Within DFT-PBEsol, ZnAlSbTe (R3m) (-1% uniaxial strain along [1-100]) is found to have a mean atomic volume of 28 Å^3/atom.
Within DFT-PBEsol, YTlGeI<sub>6</sub> (P312) is found to have a mean atomic volume of 41 Å^3/atom.
Within PET-OMat-S (machine-learned potential), Lu<sub>10</sub>CuAu (I4/mmm) is found to have a mean atomic volume of 27 Å^3/atom.
Within DFT-PBEsol, Hf<sub>2</sub>Ta<sub>3</sub>VC<sub>6</sub> (P3m1) is found to have a mean atomic volume of 11 Å^3/atom.
Within DFT-r2SCAN, Cr<sub>2</sub>WNi<sub>9</sub> (P-3m1) is found to have a mean atomic volume of 11 Å^3/atom.
cubic titanium monocarbide was studied in PET-MAD-S 1.6 (machine-learned potential), where its mean atomic volume equals 10 Å^3/atom. Measurements on it find a volume of 10.13 Å³/atom (diffraction).
Within DFT-PBEsol, B19 TiAu (Pmma) (+1.5% biaxial strain in the (001) plane) is found to have a mean atomic volume of 17 Å^3/atom. When unstrained TiAu (Pm-3m) is measured, the volume is 17.23 Å³/atom (diffraction).
Ga2AlB2P5 (R3m) was studied in HISS, where its mean atomic volume equals 17 Å^3/atom.
ordered HgGe<sub>0.5</sub>Si<sub>0.5</sub>As<sub>2</sub> (I-42m) was studied in DFT-PBEsol, where its mean atomic volume equals 25 Å^3/atom.
Zr<sub>3</sub>Sc<sub>3</sub>Ru<sub>2</sub>Pd<sub>4</sub> (I4/mmm) (biaxial ε<sub>∥</sub> = -0.8%, (110) plane) was studied in r2SCAN+SOC, where its mean atomic volume equals 18 Å^3/atom.
ordered TiSi<sub>0.5</sub>Ge<sub>0.5</sub> (Amm2) was studied in PET-OMAD-S (machine-learned potential), where its mean atomic volume equals 15 Å^3/atom.
CaFeMnP<sub>2</sub> (I-4m2) was studied in DFT-HSE06, where its mean atomic volume equals 15 Å^3/atom.
ZnHg4Se2Te3 (I-4m2) was studied in DFT-PBEsol, where its mean atomic volume equals 31 Å^3/atom.
Within r2SCAN+rVV10, L12 TaRh<sub>3</sub> (uniaxial strain ∥ [001]: -2.4%) is found to have a mean atomic volume of 14 Å^3/atom. When unstrained TaRh3 (Pm-3m) is measured, the volume is 14.38 Å³/atom (diffraction).
Within SevenNet-0 (machine-learned potential), WNi<sub>3</sub>Cd<sub>2</sub> (P4/mmm) is found to have a mean atomic volume of 15 Å^3/atom.
KGaSnS<sub>4</sub> (I-4) was studied in rev-vdW-DF2, where its mean atomic volume equals 28 Å^3/atom.
Cl3F (Cmc21) was studied in r2SCAN+D3(BJ), where its mean atomic volume equals 24 Å^3/atom.
Within DFT-r2SCAN, Mg2La2Pd (I4/mmm) (+1.5% biaxial strain in the (001) plane) is found to have a mean atomic volume of 28 Å^3/atom.
Within DFT-PBEsol, vanadium phosphide (P6<sub>3</sub>/mmc) (starting from the wurtzite structure) is found to have a mean atomic volume of 16 Å^3/atom. Experiment gives it a volume of 13.62 Å³/atom (diffraction).
calcium silicon nitride (I-42d) (15 GPa) was studied in DFT-PBEsol, where its mean atomic volume equals 11 Å^3/atom. As measured, CaSiN2 (Pbca) at ambient pressure has a volume of 12.11 Å³/atom (150 K, diffraction).
Within SCAN+rVV10, AuCu (Pm-3m) is found to have a mean atomic volume of 14 Å^3/atom. Experimentally, AuCu (P4/mmm) has a volume of 14.39 Å³/atom (diffraction).
Within DFT-HSE06, scheelite lutetium niobate is found to have a mean atomic volume of 12 Å^3/atom.
Within PET-OMat-S (machine-learned potential), MgZrRhIn (F-43m) is found to have a mean atomic volume of 19 Å^3/atom.
rhenium trioxide (P4/mmm) was studied in DFT-PBEsol, where its mean atomic volume equals 13 Å^3/atom. As measured, ReO3 (Pm-3m) has a volume of 13.02 Å³/atom (diffraction).